Calculated properties

formula	symmetry	system	theory	result	measured
Rh2NdSi2	I4/mmm, #139	-	r2SCAN	bulk modulus B 151 GPa	-
PHSF2	P21/c	-	r²SCAN+D4	density ρ 2.08 g/cm^3; E_hull (compound itself excluded from the hull) 13 meV atom⁻¹	-
Co4Fe8Lu	I4/mmm, #139	-	PBE	magnetization M 1.99 μB per atom	-
TlAgTe	Pnma	-	HSE06	theoretical E_g 1.12 eV	-
VLiCl3	P6322, #182	-	HSE06	theoretical E_g (direct) 4.44 eV; density ρ 2.66 g/cm^3	-
BeEu2Si3	Imm2, #44	-	r2SCAN	largest local moment 6.74 Bohr magnetons; magnetization 0.00 T; absolute spin polarisation at the Fermi level 0.0 %; energy of the lowest non-ferromagnetic order relative to the ferromagnetic state -14 meV per magnetic atom	-
Pt3Te2Se4	C2/m, #12	-	optB86b-vdW	ΔE_f -0.36 eV per atom	-
MnCs2Br5	P4/mmm, #123	-	r2SCAN	largest local moment 3.79 Bohr magnetons; magnetization 0.00 T; energy of the lowest non-ferromagnetic order relative to the ferromagnetic state -58 meV per magnetic atom	-
GaCsS2-mC16	-	-	PBE	theoretical E_g (direct) 3.05 eV	-
CmTaO4	P2/c, #13	-	HSE06	theoretical E_g 5.25 eV	-
barium titanium trisulfide	P63mc, #186	-	HSEsol	volume per atom 22.4 Å3/atom	BaTiS3 (P63/mmc): volume 22.92 Å³/atom (diffraction)
dicesium selenide	P42/mnm, #136	-	rev-vdW-DF2	density ρ 3.22 g/cm^3; E_hull (compound itself excluded from the hull) 150 meV atom⁻¹	Cs2Se (phase not stated): density 4.39 g/cm³ (pycnometric)
FeK3O3	C2/m, #12	-	PBE	largest local moment 3.30 Bohr magnetons; magnetization 0.00 T; energy of the lowest non-ferromagnetic order relative to the ferromagnetic state -166 meV per magnetic atom	-
CuCrCl3	R-3c	-	PBE	density ρ 3.59 g/cm^3; E_hull (compound itself excluded from the hull) 235 meV atom⁻¹; E_coh per atom 3.10 eV per atom; electronic DOS g(E_F) 0.29 per eV per atom	-
Ca2AuSb	Fm-3m	-	r²SCAN+rVV10	volume per atom 25.8 Å3/atom	-
CoMnBaP2	P4/nmm, #129	double counting: fixed, kelvin: 600	PBEsol+DMFT at 600 K with a fixed double counting	minimum of the magnetic-ion character at the VBM and at the CBM (DMFT, 0 if gapless or if the gap is set by a wide band) 0.0 %	-
CoY2Ge2	C2/m, #12	-	r2SCAN	largest local moment 1.20 Bohr magnetons; magnetization 0.06 T; absolute spin polarisation at the Fermi level 59 %; energy of the lowest non-ferromagnetic order relative to the ferromagnetic state 5 meV per magnetic atom	-
Fe4MnZnO8	F-43m, #216	-	r²SCAN+U	density ρ 5.12 g/cm^3; E_hull (compound itself excluded from the hull) 0 meV atom⁻¹	Mn0.5Zn0.5Fe2O4 (alloy, spinel, Fd-3m): density 5240.5 kg/m³, or 5.2405 g/cm³ (powder, nanostructure, X-ray density, nanocrystalline, nominal composition, secondary Fe2O3 phase present, X-ray diffraction)
KPdS2	P2/m	-	r²SCAN+rVV10	density ρ 4.02 g/cm^3; E_hull (compound itself excluded from the hull) 16 meV atom⁻¹; E_coh per atom 3.69 eV per atom	-
FeCsO2	I-42d, #122	transition: Néel	r²SCAN+U+rVV10 fit to orders, Monte Carlo	Néel temperature from energy mapping 856 K	-
Sr2Sc2B4O11	P-1, #2	-	r²SCAN, harmonic	min. optical phonon freq. at Γ (DFT-r2SCAN, neg. if imag.) 63 cm⁻¹; highest q = 0 phonon frequency from the analytic part of the r2SCAN dynamical matrix 1367 cm⁻¹; lowest r2SCAN phonon frequency at zone-boundary points q = G/2 (negative if imaginary) 33 cm⁻¹; frequency of the most unstable phonon mode from r2SCAN (negative, or 0 if all modes are stable) 0 cm⁻¹; upper limit of the r2SCAN phonon spectrum 1490 cm⁻¹; centre of gravity of the r²SCAN vibrational density of states 510 cm⁻¹	-
In2BiTe2	R-3m, #166	-	r²SCAN+rVV10	rigidity modulus 12 GPa; E-modulus 31 GPa	-
Cr3Cu2SbSe8	R-3m, #166	-	r2SCAN	largest local moment 2.89 Bohr magnetons; magnetization 0.33 T; absolute spin polarisation at the Fermi level 10 %; energy of the lowest non-ferromagnetic order relative to the ferromagnetic state 4 meV per magnetic atom	-
Ga2ZnGeN4	I-4, #82	-	r²SCANh	ΔE_f -0.49 eV per atom	-
pyrargyrite (silver orthothioantimonite)	-	gap: HSE06, wavelength: 589, thickness: 500	r²SCAN+rVV10 with independent particles and HSE06's gap, at 589 nm	refractive index at 589 nm (for photon energies below the direct gap) 3.27; optical birefringence at λ = 589 nm (provided ħω is below the direct bandgap) 0.213	-
NbIBr3	P-1, #2	-	r²SCAN+D4	magnetization M 0.00 μB per atom	-
V2TiB2C	Cmmm, #65	-	r2SCAN	volume per atom 9.5 Å3/atom	-
Ga4NiSiS4	I-4, #82	-	r2SCAN	magnetization M 0.00 μB per atom	-
LiBO	Imma	-	PBE	volume per atom 7.6 Å3/atom	-
Fe2KSe2	C2/m, #12	-	r2SCAN	density ρ 4.79 g/cm^3; E_hull (compound itself excluded from the hull) 73 meV atom⁻¹; E_coh per atom 3.72 eV per atom; electronic DOS g(E_F) 0.19 per eV per atom	-
Th2TeSe5	Pm, #6	-	r²SCAN+rVV10	volume per atom 29.9 Å3/atom	-
Ir2CoScB2	Cmmm, #65	-	r2SCAN	bulk modulus B 263 GPa	-